Calculated properties

InTe in R3m | LDA | bulk modulus: 27 GPa; vs experiment: InTe (I4/mcm): bulk modulus = 28.7 GPa (high-pressure diffraction)